Computed values

| compound | symmetry | case | measured | theory | remark | result |
|---|---|---|---|---|---|---|
| CaCuP | P63/mmc | neutral P vacancy, 24-atom cell, from the pure elements | - | r²SCAN | - | defect formation energy 4.25 eV |
| trigonal ordered In₀.₅Ga₀.₅As(112̄0) | P3m1 | film 6.2 angstroms in thickness | - | PET-OMat-S (machine-learned potential) | - | surface energy 0.43 J/m² |
| tetragonal YPtCd | I4mm | neutral C interstitial, simulation box of 27 atoms | - | LDA | - | density of states within about 0.4 eV of the Fermi level 0.343 states/eV per atom |
| hexagonal ordered W₀.₅Mo₀.₅SSe | P6̄m2 | Sb-on-W substitution, 1 out of 4 | W0.5Mo0.5SSe (alloy, P63/mmc): optical gap = 1.74 eV (nanostructure, UV-Vis absorbance) | r2SCAN+rVV10 | - | theoretical widest gap near the Fermi level 0.331 eV; theoretical gap between filled and empty levels 0.000 eV |
| KRbAu2 | Fm-3m | neutral Au vacancy, 32-atom cell | - | r²SCAN | - | theoretical widest gap near the Fermi level 0.701 eV; theoretical gap between filled and empty levels 0.000 eV |
| rhombohedral Y₂PtPdBi₂ | R3m | - | - | PET-MAD-S 1.6 (machine-learned potential) | without LO-TO splitting | top optical phonon 179 cm⁻¹ |
| TiTaRe2 | Fm-3m | (110) surface, 8.9 Å film | - | PET-MAD-S 1.6 (machine-learned potential) | - | surface energy 3.31 J/m² |
| monoclinic As₂Te₃ | C2/m | 2D slab, thickness of 3 layers | - | PBE+D3(BJ) | - | electron affinity 4.21 eV |
| rhombohedral Si₂CGe | R3m | - | - | AM05 | - | density of states within about 0.4 eV of the Fermi level 0.268 states/eV per atom |
| hexagonal ordered W₀.₅Mo₀.₅Te₂ | P6̄m2 | P-on-Te substitution (next to 3 Mo), 1 out of 16 | - | rVV10 | doubtful: the moment doesn't fit the electron count, so bands are partly filled on this k-mesh | net spin moment of the cell 0.580 μB; largest spin moment on one atom 0.077 μB |
| PTaC₂ | - | Sn-on-P substitution (4-fold site) in a sheet, 1 out of 8 | - | GGA-PBE | - | density of states within about 0.4 eV of the Fermi level 0.272 states/eV per atom |
| hexagonal LaNiSnH₂ | P6₃/mmc | - | - | GGA-PBE | - | energy of formation -0.58 eV per atom |
| cubic BaSrZrRuO₆ | F4̄3m | - | - | revPBE | - | density of states within about 0.4 eV of the Fermi level 0.287 states/eV per atom; spin polarisation near the Fermi level -68.90 %; largest spin moment on one atom 1.360 μB; energy of mixing from Sr2ZrRuO6 and Ba2ZrRuO6 in the I4/m structure 6.640 meV/atom |
| PtNiSi2 | Pm | Ge substituting for Si (next to 2 Ni, 4 Pt and 5 Si), 16.7% Ge | - | r2SCAN+SOC | - | density of states within about 0.4 eV of the Fermi level 0.276 states/eV per atom |
| ZrSnS2Se2 | Pm | - | - | PET-OMat-S+D3(BJ) (machine-learned potential) | without LO-TO splitting | top optical phonon 313 cm⁻¹ |
| La2YAlO6 | R-3 | N substituting for O, 8.33% N | - | PBE0@PBE | - | theoretical widest gap near the Fermi level 3.760 eV; theoretical gap between filled and empty levels 2.429 eV; net spin moment of the cell 1 μB; largest spin moment on one atom 0.262 μB |
| orthorhombic ordered Mg₀.₅Zn₀.₅O(1 0 0) | Pmn2₁ | film 4.9 angstroms in thickness | - | PW91 | - | electron affinity 3.17 eV |
| orthorhombic ReVS₃Te | Pmn2₁ | - | - | LDA | doubtful: the gap is so narrow that the bands may be inverted | hole mass (harmonic mean over directions) 1.325 m_e |
| monoclinic Fe₂Pt₃Ni(0 0 1) | P2/m | film 19.8 angstroms in thickness | - | RPBE | doubtful: it includes the strain energy of another functional's geometry | surface energy 1.57 J/m² |
| monoclinic Sc₄AlGaN₆(0 1 0) | C2/m | film 13.8 angstroms in thickness | - | r²SCAN | - | theoretical smallest direct gap 0.981 eV |
| monoclinic ordered Ga₀.₅Al₀.₅Sb(0 1 0) | Cm | film 8.3 angstroms in thickness | - | PET-MAD-S 1.6 (machine-learned potential) | - | surface energy 0.41 J/m² |
| trigonal ordered Sn₀.₅Ge₀.₂₅Si₀.₂₅ | P3m1 | Bi-on-Sn substitution (next to 4 Sn), 25% Bi substitution | - | GGA-PBE | - | density of states within about 0.4 eV of the Fermi level 0.363 states/eV per atom |
| WSeTe | - | 2D slab | - | vdW-DF-cx | doubtful | electron affinity 3.98 eV |
| HfSnS4 | P3m1 | neutral S vacancy (site 1 of 4), 24-atom cell | - | r2SCAN+D3(BJ) | - | mean outward shift of the defect site's first shell of neighbours 0.008 Å; largest shift of a host atom 0.650 Å |
| trigonal InGa₃Al₂As₆ | P3m1 | neutral missing As atom (site 4 of 6), simulation box of 36 atoms | - | GGA-PBE | doubtful | net spin moment of the cell 0.324 μB; largest spin moment on one atom 0.020 μB |
| rhombohedral InSbTe₃ | R3m | 2D slab, thickness of 3 layers | - | LDA | doubtful | work function 4.83 eV |
| monoclinic Ta₃CN₂ | Cm | - | - | GGA-PBEsol | - | energy of formation -1.01 eV per atom |
| monoclinic Al₄GeO₈(0 0 1) | C2/m | film 15.1 angstroms in thickness | - | GGA-PBE | - | ionization potential 6.63 eV |
| rock-salt YN | Fm-3m | (110) surface, 5.2 Å film | - | GGA-PBEsol | - | work function 2.85 eV |
| ZrPtSi2 | Pmn21 | (100) surface, 6.1 Å film | - | LDA | - | theoretical band gap 0.00 eV |
| cubic BAs | F-43m | neutral B vacancy, 54-atom cell | - | GGA-PBE | doubtful | net spin moment of the cell 0.174 μB; largest spin moment on one atom 0.015 μB |
| SnBiSbTe₄ | - | neutral Bi-on-Sn antisite defect in a sheet, 28-atom host supercell, chemical potentials taken from the elemental phases | - | MACE-MPA-0 (machine-learned potential) | - | defect formation energy 0.13 eV |